## YRu [Pm-3m], uniaxial strain ε = -0.75% along [111]
SevenNet-l3i5 (machine-learned potential) results
atomic volume: 19.9 Å^3/atom

## ZnLuAlSe₄ [I-4]
r²SCAN results
E_onset (α = 10 μm⁻¹): 3.604 eV
reflectivity at 589 nm: 19.70 %
real refractive index (589 nm): 2.596
589 nm extinction coefficient: 0.000
real refractive index (193 nm): 1.930
193 nm extinction coefficient: 1.800

## Na₂ZnF₄ [I4/mmm]
G0W0+BSE results
ground-state direct-exciton binding energy: 2.292 eV
lowest dipole-allowed exciton energy: 8.344 eV
n at 589 nm including e–h interaction: 1.360

## B₄NP₂As [P3m1]
GFN1-xTB (tight binding) results
lowest optical phonon frequency at Γ (imaginary shown as negative): 115.0 cm^-1

## Cu2Ni3Sn2 [C2/m]
HSE12s results
near-Fermi-level density of states (DOS, window half-width ≈ 0.2 eV): 0.310 states/eV per atom

## Rb₂LiAuH₆ [I4/mmm]
r²SCAN results
ΔE_f: -0.22 eV/atom

## ScHfZr₂N₄ [P2/m]
SevenNet-l3i5 (machine-learned potential) results
ΔE_f: -1.82 eV/atom

## Nb₇Pt [R-3m]
GGA-PBEsol results
stiffness matrix element C33: 300.1 GPa
stiffness matrix element C44: 75.15 GPa
VRH Poisson's ratio: 0.339
isotropic aggregate V_P: 5.389 km/s
transverse wave speed c_T in a polycrystalline solid: 2.661 km/s
Debye temperature derived from elastic moduli: 345.1 K

## Ba₂Sr₂SnS₅ [P1], P1 site ordering, fraction of unlike pairs = 44%
vdW-DF2 results
remark: doubtful: it includes the strain energy of another functional's geometry
energy difference ΔE with respect to the Cm ordered configuration: -8.119 meV atom⁻¹

## Sr₂NbN₃ [C2/c], (001) plane strained biaxially by -1%
GGA-PBEsol results
remark: doubtful
electron effective mass: 0.91 m₀

## Li₂MnGeSe₄ [I-42m]
r²SCAN results
mass density: 3.997 g/cm³
average nearest-neighbor distance: 2.432 Å
cell parameter a: 5.696 Å
cell length c: 11.71 Å
⟨d_NN⟩ (Li site, 4-fold coordination): 2.518 Å

## WZnAl2 [I-4m2]
SCAN results
near-Fermi-level density of states (DOS, window half-width ≈ 0.2 eV): 0.104 states/eV per atom

## GeAt₂ [P6₃mc], at the lattice parameters of SnAt₂
rev-vdW-DF2 results
remark: doubtful
hole conductivity effective mass (directional harmonic mean): 0.691 m₀

## CuInSbO₄ [Imma]
SevenNet-0 (machine-learned potential) results
remark: without LO-TO splitting
highest optical phonon frequency at Γ: 468 cm^-1

## Ti₃SnSe₃Te₅ [P3m1]
rev-vdW-DF2 results
near-Fermi-level density of states (DOS, window half-width ≈ 0.4 eV): 0.656 states/eV per atom

## Ti2Cu2WRu3 [P4mm], on the lattice of Ta2Ti2WRu3
GGA-PBEsol results
near-Fermi-level density of states (DOS, window half-width ≈ 0.2 eV): 0.692 states/eV per atom
G_VRH: 60.36 GPa
modulus of elasticity (Hill average): 151.3 GPa
stiffness matrix element C11: 173.0 GPa
stiffness matrix element C13: 82.75 GPa
stiffness matrix element C33: 136.8 GPa

## Ga₄Se₃S [P6₃mc]
MACE-MPA-0+D3(BJ) (machine-learned potential) results
stiffness matrix element C44: 11.90 GPa
VRH Poisson's ratio: 0.253

## Al₅N₃As₂ [I4/mmm]
GGA-PBEsol results
lowest optical phonon frequency at Γ (imaginary shown as negative): -243.6 cm^-1
reflectivity at 589 nm: 34.88 %
589 nm extinction coefficient: 1.235
real refractive index (193 nm): 1.871

## InSnTe [R-3m]
SevenNet-l3i5+D3(BJ) (machine-learned potential) results
atomic volume: 35.2 Å^3/atom

## Al₃Ga₂N₅ [I-4m2]
r²SCAN results
calculated band-gap energy: 3.43 eV
experiment: Al0.6Ga0.4N (alloy, wurtzite, P63mc): band gap = 4.72 eV (film, 295 K, optical transmission)

## ScPdGa [P-6m2]
WC results
remark: doubtful: it includes the strain energy of another functional's geometry
ΔE_f: -0.83 eV/atom

## Ti₅VC₂ [Pm]
PET-OMat-S (machine-learned potential) results
ΔE_f: -0.42 eV/atom

## Zr₂TiVS₈ [P-3m1]
r²SCAN+D3(BJ) results
largest atomic spin magnetic moment: 1.302 Bohr magnetons

## Ti₄Fe₅Ga [P4/mmm]
PET-OMat-S (machine-learned potential) results
atomic volume: 12.7 Å^3/atom